Calculated properties

We ran r2SCAN+SOC on MoSnZr6 in Pm-3, #200 and found that its heat of formation is -0.11 eV per atom. When O6PbSrW in P312, #149 is calculated with TASK (remark: doubtful), the hole conductivity effective mass (directional harmonic mean) is 5.638 mₑ. When Ba2SrH3O3Br3 in R3 is calculated with DFT (LDA), the average electron effective mass is 0.34 mₑ. We ran PET-OMat-S (machine-learned potential) on S5TeZn6 in P3m1, #156 (remark: without LO-TO splitting) and found that its highest phonon wavenumber at q = 0 (without LO–TO splitting) is 328 cm⁻¹. We ran DFT (LDA) on CaTlSbBr6 in P312 and found that its hole conductivity effective mass (directional harmonic mean) is 1.165 mₑ. When AsMg2O6Sb in R-3, #148 is calculated with r2SCAN+D3(BJ), the lowest q = 0 optical phonon frequency ν_opt (minus sign if imaginary) is -157.2 cm⁻¹, the orientationally averaged electronic relative permittivity ε_r,∞ is 4.771, the orientationally averaged refractive index in the long-wavelength limit is 2.184 and the n_e − n_o is 0.184. We ran r2SCANh on HfO4Sn in I41/amd, #141 and found that its theoretical minimum direct energy gap is 4.022 eV. We ran DFT-PBEsol on Cl4InNa in I-4, #82 (remark: doubtful) and found that its hole conductivity effective mass (directional harmonic mean) is 2.653 mₑ. When Cd4S2Se3Zn in R3m, #160 is calculated with DFT-r2SCAN, the hole conductivity effective mass (directional harmonic mean) is 0.315 mₑ. We ran DFT-r2SCAN on SrSbS2Cl in C2/m (remark: doubtful) and found that its average electron effective mass is 0.42 mₑ. We ran GW (G₀W₀@PBE) on AsCa4Na4P3 in P-43m, #215 and found that its theoretical energy gap is 2.63 eV. We ran DFT-r2SCAN on CuTa2 in I4/mmm, #139 and found that its density ρ is 14.76 g/cc, its mean NN distance is 2.766 angstrom, its cell parameter a is 2.766 angstrom, its cell length c is 12.51 angstrom and its average of the 12 shortest interatomic distances from the Cu site is 2.773 angstrom. When 2H-Se2W (+3% isotropic strain within the (0001) plane) is calculated with r2SCANh, the theoretical energy gap is 1.20 eV. Experimentally, unstrained Se2W (2H, P63/mmc) has a band gap of 1.2 eV. We ran PET-OMAD-S (machine-learned potential) on Ba2O6SbSc in Fm-3m, #225 and found that its G_H is 91.67 GPa, its Young's modulus E in the Hill approximation is 227.0 GPa, its elastic constant C11 is 263.2 GPa, its elastic constant C12 is 85.16 GPa, its elastic constant C44 is 93.48 GPa and its VRH Poisson's ratio is 0.238. We ran Stillinger-Weber (force field) on Hg3Se4Zn in I-42m, #121 and found that its cell volume per atom is 26.7 Å³/atom. When ZrFeRhGa in F-43m (+1.5% biaxial strain in the (001) plane) is calculated with HSEsol (remark: without LO-TO splitting), the highest phonon wavenumber at q = 0 (without LO–TO splitting) is 257 cm⁻¹.